Simulation summary

K$_7$CuO$_4$ [Imm2]; PBEsol; volume: 23 Å³ per atom
TaVW$_2$ [Fm$\bar{3}$m]; SCAN; density of states within about 0.2 eV of the Fermi level: 0.755 states/eV per atom; mean Fermi velocity: 6.177 10⁵ m/s
Nb$_8$CuNi$_3$Al$_{12}$ [R$\bar{3}$m]; PET-OMat-S (machine-learned potential); formation energy: -0.5 eV per atom
MoRu [Pm$\bar{3}$m]; LDA; density of states within about 0.2 eV of the Fermi level: 2.111 states/eV per atom; mean Fermi velocity: 3.343 10⁵ m/s; largest spin moment on one atom: 0.000 μB
B20 RuGe [P213]; PBEsol; longitudinal speed of sound in a polycrystal: 5.535 km/s; transverse speed of sound in a polycrystal: 2.917 km/s; elastic Debye temperature: 402.0 K
Ti3TaC3 [Cmcm]; r²SCAN; volume: 12 Å³ per atom
RuPt$_3$ [P4/nmm], at a pressure of 2.5 GPa; PET-OMAD-S (machine-learned potential); volume: 14 Å³ per atom
KTlO [C2/m], uniaxial ε_[100] = +1.6%, ε$_⊥$ = 0; N12; hole mass (harmonic mean over directions): 1.758 m_e
RuAs$_4$ [C222$_1$]; PBEsol; volume: 19 Å³ per atom
Pt$_{16}$BiSb [C2/m]; HSEsol; density of states within about 0.4 eV of the Fermi level: 0.719 states/eV per atom
NaYAg2Cl6 [R3], at 6 GPa; evGW0@PBEsol; computed band gap: 5.2 eV
NiRhPdGa [F$\bar{4}$3m], biaxial ε$_∥$ = +1%, (001) plane; LDA; density of states within about 0.2 eV of the Fermi level: 1.201 states/eV per atom; mean Fermi velocity: 1.637 10⁵ m/s; spin polarisation near the Fermi level: -48.62 %; largest spin moment on one atom: 0.453 μB; energy relative to the unstrained cell: 0.822 meV/atom; mean in-plane stress, positive in tension: 1.131 GPa
niobium trisulfide-I [P$\bar{1}$]; MVS; computed smallest direct gap: 0.810 eV [experiment: NbS3 (type II, P21/m): band gap = 0.38 eV (Peierls gap 2Δ of the charge-density-wave state)]
Nb$_2$AlC MAX phase [P6$_3$/mmc]; PBEsol; density of states within about 0.2 eV of the Fermi level: 0.396 states/eV per atom; shear modulus (Hill average): 121.6 GPa; Young's modulus (Hill average): 298.6 GPa; elastic constant C11: 328.1 GPa; elastic constant C12: 98.04 GPa; elastic constant C13: 121.8 GPa [experiment: shear modulus = 117 GPa (polycrystal, ultrasonic speeds of sound), Young's modulus = 286 GPa (polycrystal, ultrasonic speeds of sound)]
Hf$_6$Co$_4$Cu$_5$Au [Amm2], at a pressure of 8 GPa; r²SCAN; longest distance from Cu to its first shell of neighbours: 3.131 Å; change in volume: -4.653 %
MgGa$_2$GeO$_6$ [R3]; r²SCAN; hole mass (harmonic mean over directions): 1.731 m_e; median energy of the optical transitions: 11.11 eV
COTe [R3m]; HSE06+D3; elastic constant C33: 22.45 GPa; elastic constant C44: 1.70 GPa; Poisson's ratio (Hill average): 0.230
MgCd$_3$O$_4$ [Cmmm], ordered Immm structure; HSE06; formation energy: -1.4 eV per atom
Y$_5$ScGa$_2$O$_2$ [Amm2], +3% shear deformation between [010] and [100]; HSE06; computed band gap: 0.0 eV
LaTi$_2$BiO$_6$ [I4mm]; PBEsol (remark: doubtful: two programs disagree under PBEsol); density of states within about 0.2 eV of the Fermi level: 0.403 states/eV per atom
Ni$_8$In [I4/mmm], moments aligned ferromagnetically; r²SCAN; density of states within about 0.4 eV of the Fermi level: 1.165 states/eV per atom; spin polarisation near the Fermi level: -66.80 %; largest spin moment on one atom: 0.613 μB
erbium phosphide [P6$_3$/mmc]; HSE06; density of states within about 0.2 eV of the Fermi level: 0.063 states/eV per atom; spin polarisation near the Fermi level: 32.80 %; largest spin moment on one atom: 3.018 μB [experiment: ErP (NaCl type): ordered moment = 5.7 μB (for Er, low temperature, neutron diffraction)]
SrCu4Ge3 [P4/mmm]; SCAN+rVV10; density of states within about 0.2 eV of the Fermi level: 0.385 states/eV per atom
Rh$_4$AuMg$_3$ [Cmmm]; PET-MAD-S 1.6 (machine-learned potential); volume: 15 Å³ per atom
Al2SbAs [P-6m2]; PBEsol; density of states within about 0.4 eV of the Fermi level: 0.336 states/eV per atom
Hf$_4$CoNi$_3$Si$_4$ [Pm]; PBEsol; formation energy: -0.9 eV per atom
Hf$_3$Ni$_4$ [I4/mmm], at the lattice parameters of Ti$_3$Ni$_4$; r²SCAN+rVV10; density of states within about 0.2 eV of the Fermi level: 0.648 states/eV per atom
γ′-AlCo$_3$; PBEsol; mean Fermi velocity: 1.561 10⁵ m/s
NbN [Fm-3m]; HSE06; volume: 11 Å³ per atom [experiment: volume = 10.57 Å³/atom (diffraction)]
YFeGa [P4/nmm]; PBEsol; volume: 18 Å³ per atom
CoPtPd$_2$Si$_5$ [P3m1], -1.5% [0001] uniaxial strain; HSEsol+SOC; computed band gap: 0.0 eV
dizirconium carbide [P$\bar{3}$m1]; PBEsol; volume: 17 Å³ per atom